Simulation summary

Formula & Space group & System & lab value & Functional & Remark & Result \\
\hline
trigonal Ge$_{3}$Si$_{3}$C$_{2}$ & P3m1 & - & - & DFT-LDA & - & unit cell dimension a 3.645 angstrom; cell length c 11.84 angstrom; crystallographic density D$_{x}$ 3.975 g/cm3; mean nearest-neighbor separation 2.125 angstrom \\
La2RuAlO6 & I4/m & -0.5% biaxial strain in the (001) plane & - & GGA-PBE & - & net magnetization 0.1 μB per atom \\
NbWReS6 & - & sheet, +1.2% biaxial strain in its plane & - & GLLB-SC & - & electron effective mass m* 1.13 mₑ \\
rhombohedral SrAl$_{2}$ZrO$_{6}$ & R32 & - & - & B3LYP & - & calculated E$_{g}$ 5.4 eV \\
trigonal CdHg$_{2}$Se$_{3}$ & P3m1 & - & - & Stillinger-Weber (force field) & - & V/N 28 Å^3/atom \\
orthorhombic SiSe2 & Ibam & +3% biaxial strain in the (100) plane & - & r2SCAN+D3(BJ) & - & electron effective mass m* 0.72 mₑ \\
monoclinic Cr$_{3}$AgO$_{6}$ & C2/m & - & - & r²SCAN & - & max. atomic spin moment m$_{s}$ 2.700 μ_B \\
triclinic Ta$_{3}$WC$_{4}$ & P$\bar{1}$ & C2/m chemical order, 42% hetero-pairs & - & MACE-MPA-0 (machine-learned potential) & - & V/N 11 Å^3/atom \\
CoTe & P63/mmc & -1.5% biaxial strain in the (0001) plane & - & GGA-PBE & without LO-TO splitting & highest optical phonon frequency at Γ 216 cm-1 \\
hexagonal LaPd$_{2}$Ga$_{3}$ & P6/mmm & (10$\bar{1}$0) plane strained biaxially by +1.2% & unstrained LaPd2Ga3 (P6/mmm): volume = 18.29 Å³/atom (diffraction) & GGA-PBE & - & V/N 19 Å^3/atom \\
W$_{2}$S$_{3}$Se & - & ultrathin sheet, uniaxial ε = +1.5% along the shortest lattice translation & - & GGA-PBEsol & - & unit cell dimension a 3.225 angstrom; lattice parameter b 5.481 angstrom; mean nearest-neighbor separation 2.415 angstrom; z$_{max}$ − z$_{min}$ of the atomic positions 3.277 angstrom; smallest first-neighbour distance of tungsten 2.388 angstrom; longest W bond length in the first coordination shell 2.530 angstrom \\
monoclinic AuGaSSe & Cm & - & - & PBE+D4 & doubtful & average DOS within approximately ±0.2 eV of the Fermi level 0.136 states/eV per atom \\